| crystal | symmetry | system | functional | remark | result | experiment |
|---|---|---|---|---|---|---|
| orthorhombic ordered MgS$_{0.5}$Te$_{0.5}$ | Pmc2$_{1}$ | - | AM05 | doubtful: it includes the strain energy of another functional's geometry | formation energy -1.04 eV/atom | - |
| monoclinic Al$_{2}$Se$_{3}$S$_{2}$ | Cm | uniaxially strained by +1% along [010] | r2SCAN | - | energy relative to the unstrained cell 0.685 meV/atom; uniaxial stress, positive in tension 0.952 GPa | - |
| tetragonal Ta$_{6}$TiV$_{3}$Ag$_{2}$ | I4mm | - | r2SCAN | doubtful | density of states within about 0.4 eV of the Fermi level 1.121 states/eV per atom | - |
| cubic ordered Mg$_{0.5}$Zn$_{0.5}$Pd | Pm-3m | - | LDA | doubtful: it includes the strain energy of another functional's geometry | formation energy -0.65 eV/atom | - |
| tetragonal BaYCo$_{2}$O$_{5}$ | P4/mmm | in the ferromagnetic phase | PBEsol | doubtful | volume 11.6 Å³/atom | BaYCo2O5 (P4/mmm): volume 12.61 Å³/atom (diffraction) |
| trigonal YAlSi$_{2}$ | P-3m1 | - | PBEsol | - | lowest optical phonon at the zone centre (negative if imaginary) 97.81 cm⁻¹ | - |
| tetragonal Ba$_{2}$Au$_{2}$STeF$_{2}$ | P4mm | - | r2SCAN | - | hole mass (harmonic mean over directions) 0.587 m_e | - |
| monoclinic Ta$_{2}$Nb$_{4}$As$_{3}$Bi$_{3}$ | Cm | under biaxial strain of +1.5% in the (100) plane | r2SCAN | - | volume 20.5 Å³/atom | - |
| rhombohedral Mn$_{2}$Fe$_{3}$Pt$_{3}$ | R-3m | - | PBEsol | not the ground state | density of states within about 0.2 eV of the Fermi level 1.011 states/eV per atom; spin polarisation near the Fermi level -1.82 %; largest spin moment on one atom 3.260 μB | - |
| orthorhombic SnSb | Pmna | - | r2SCAN+SOC | - | density of states within about 0.4 eV of the Fermi level 0.459 states/eV per atom | - |
| NaClF | I4/mmm | +1.6% biaxial strain in the (110) plane, other dimensions held | PBEsol+D3(BJ) | - | hole mass (harmonic mean over directions) 1.811 m_e | - |
| tetragonal Pd$_{2}$AuIn | P4$_{2}$/mmc | - | r2SCAN | - | density of states within about 0.4 eV of the Fermi level 0.331 states/eV per atom | - |
| monoclinic La$_{4}$GeAsTe$_{2}$ | P2/m | - | PBEsol | - | bulk modulus 63 GPa | - |
| SrAlB2O6 | R-3 | - | r2SCAN | - | formation energy -2.79 eV/atom | - |
| trigonal Ca$_{2}$YSe$_{3}$ | P-3m1 | constrained to the Ca$_{2}$YS$_{3}$ lattice | HSE06 | - | calculated band gap 0.00 eV | - |
| cubic RhCoAl$_{2}$ | Fm-3m | - | MACE-MPA-0 (machine-learned potential) | without LO-TO splitting | highest zone-center phonon 330 cm-1 | - |